DFT results

As measured, MoSi2 (I4/mmm) has a work function of 4.73 eV. According to r2SCAN+rVV10//rev-vdW-DF2, the (112) surface plane of MoSi₂ (molybdenum silicide) (space group I4/mmm) (outer planes as cut: Si/Si/Mo/Si at depths of 0.0/0.7/1.3/2.0 Å, axes: 3.2 × 3.2 × 7.9 Å) (remark: not checked against measurements) has a work function of 4.57 eV.

At the r2SCAN+rVV10 on rescaled PBEsol geometries level, the (3 -1 1) surface of Al (space group Fm-3m) (unreconstructed, vicinal to (100)) (remark: not checked against measurements) shows a work function of 4.29 eV.

In the lab, NiAl (CsCl structure (B2), Pm-3m) shows a work function of 4.81 eV ((110) face, photoemission low-energy cutoff). At the r2SCAN+rVV10//rev-vdW-DF2 level, the (100) surface plane of intermetallic NiAl (space group Pm3̄m) (outer planes as cut: Al/Ni/Al/Ni at depths of 0.0/1.4/2.9/4.3 Å) (remark: not checked against measurements) shows a work function of 4.05 eV.

At the optB88-vdW//rev-vdW-DF2 level, the (100) surface plane of ScSi (scandium silicide) (space group Cmcm) (axes: 4.0 × 9.9 × 3.7 Å) (remark: not checked against measurements) shows a work function of 4.14 eV.

At the PBEsol level, brittle cleavage on a (0001) plane containing an interstitial nitrogen layer in Co (space group P6₃/mmc) (4.78 N per nm² or 1 per 4 primitive cells of the plane, neutral cell, cut between atomic planes 1.98 Å apart, with N on the relaxed surface after cleaving) shows a work function (of the face with N) of 5.58 eV.

According to r2SCAN+rVV10, Ru(0001) under 3% of biaxial tension has a work function of 4.99 eV.

According to r2SCAN+rVV10, bare Ir(111) has a work function of 5.63 eV.

When IrSi (Pnma) is measured, the work function is 5.08 eV (photoemission in UHV). According to RPBE//rev-vdW-DF2, the (100) surface plane of IrSi (iridium silicide) (space group Pnma) (outer planes as cut: Ir2/Si/Si/Ir2 at depths of 0.0/1.0/1.8/2.8 Å, axes: 5.6 × 3.3 × 6.3 Å) (remark: not checked against measurements) has a work function of 4.84 eV.

At the r2SCAN+rVV10 on rescaled PBEsol geometries level, the (9 9 2̄) free surface of Ta (space group Im3̄m) (unreconstructed, vicinal to (110)) (remark: not checked against measurements) shows a work function of 4.58 eV.

Experiment gives CoSi (P213) a work function of 4.87 eV (polycrystal). At the RPBE//rev-vdW-DF2 level, the (301) surface plane of CoSi (cobalt silicide) (space group P2₁3) (outer planes as cut: Co/Co/Co/Co at depths of 0.0/0.2/0.3/0.5 Å) (remark: not checked against measurements) shows a work function of 4.22 eV.

At the LDA on rescaled PBEsol geometries level, the (501) surface plane of intermetallic RuAl (space group Pm3̄m) (unreconstructed, vicinal to Al-ended (100), second lowest-energy edge termination in PBEsol at midway chemical potentials, whose least coordinated atom is Al with 8 neighbours, with 0.5 fewer Al atoms per period than the crystal and its terraces would have) (remark: not checked against measurements) shows a work function of 3.88 eV.

At the r2SCAN+rVV10//rev-vdW-DF2 level, the (101) surface plane of Rh₂Si (rhodium silicide) (space group Pnma) (outer planes as cut: Si/Rh/Rh/Rh at depths of 0.0/0.2/0.5/0.7 Å, number 2 by rising energy of 2 such terminations, which differ deeper down, axes: 5.5 × 3.9 × 7.4 Å) (remark: not checked against measurements) shows a work function of 4.93 eV.

According to r2SCAN+rVV10, a one-atom-thick Co film lattice-matched to Rh(111) (remark: the added element's arrangement is assumed) has a work function of 4.70 eV.

At the RPBE//rev-vdW-DF2 level, the (111) surface plane of intermetallic IrAl (space group Pm3̄m) (outer planes as cut: Al/Ir/Al/Ir at depths of 0.0/0.9/1.7/2.6 Å) (remark: not checked against measurements) shows a work function of 4.51 eV.

According to optB88-vdW//rev-vdW-DF2, the (101̄0) surface plane of intermetallic WAl₅ (space group P6₃22) (outer planes as cut: Al3W/Al3W/Al4/AlW at depths of 0.0/1.4/2.8/4.2 Å) (remark: not checked against measurements) has a work function of 4.34 eV.

According to r2SCAN+rVV10//rev-vdW-DF2, the (201) surface plane of TiSi (titanium silicide) (space group Pnma) (outer planes as cut: Si/TiSi/Ti/Ti at depths of 0.0/0.6/1.2/1.3 Å, axes: 6.5 × 3.6 × 5.0 Å) (remark: not checked against measurements) has a work function of 4.49 eV.